Simulation summary

In the lab, SmPO4 (P21/c) shows a formation enthalpy of -1966 kJ/mol, or -3.396 eV/atom (monazite, powder, 298.15 K, high temperature drop solution calorimetry).
Task: estimate the PBE+D3 result for SmPO4 (P21/c).
Answer: formation energy -3.0 eV per atom